When the magnesium lead tin sulfide Mg2Pb2SnS5 (space group R3m, rhombohedral) is calculated with MS0, the m_e* is 0.35 m_e. When B1 TiC is calculated with LDA (remark: without LO-TO splitting), the highest phonon wavenumber at q = 0 (without LO–TO splitting) is 551 cm^-1. We ran r2SCAN on wurtzite AlSb (-1.5% isotropic strain within the (0001) plane) (remark: without LO-TO splitting) and found that its highest phonon wavenumber at q = 0 (without LO–TO splitting) is 330 cm^-1. In experiments on unstrained AlSb (F-43m), the highest zone-centre phonon is 319 cm⁻¹ (infrared reststrahlen reflectivity). When the rubidium zinc scandium bromide RbZnScBr6 (space group P312, trigonal) is calculated with PET-OMAD-S (machine-learned potential), the bulk elastic modulus is 16 GPa. When D019 Ni3Sn (-0.8% isotropic strain within the (0001) plane) is calculated with HSE06, the calculated electronic band gap is 0.00 eV. When unstrained Ni3Sn (P63/mmc) is measured, the band gap is 0 eV (metallic, no gap). We ran r2SCAN on AlBAs2 (space group R3m, rhombohedral) (uniaxial strain ε = -1% along [1-100]) and found that its a-axis lattice constant is 3.669 angstrom, its unit-cell parameter c is 18.60 angstrom, its calculated density is 4.284 g/cm3, its average nearest-neighbour interatomic distance is 2.178 angstrom, its minimum distance from As to its nearest neighbors is 2.076 angstrom and its maximum distance from As to its first-shell neighbors is 2.461 angstrom. When the tantalum niobium molybdenum phosphide TaNb2MoP4 (space group Pmm2, orthorhombic) is calculated with HSE06, the V/N is 15.3 Å^3/atom. When BiTeH (space group P-1, triclinic) is calculated with LDA, the V/N is 27.2 Å^3/atom. When Al5P4As (space group I-4) (at 1.5 GPa) is calculated with r2SCAN (remark: without LO-TO splitting), the highest phonon wavenumber at q = 0 (without LO–TO splitting) is 446 cm^-1. When MgSn8 intermetallic (space group I4/mmm, tetragonal) is calculated with WC, the density of states within about 0.2 eV of the Fermi energy is 0.517 states/eV per atom. When Ca4As2BrI (space group R-3m, rhombohedral) is calculated with PBEsol, the reciprocal of the direction-averaged inverse hole effective mass is 0.546 m_e, the polycrystalline shear modulus in the Voigt-Reuss-Hill approximation is 21.08 GPa, the VRH Young's modulus is 52.51 GPa, the elastic constant C11 is 70.50 GPa and the elastic constant C12 is 21.35 GPa. We ran r2SCAN+D3(BJ) on Na2Ga2STe3 (space group P3m1, trigonal) and found that its V/N is 30.9 Å^3/atom.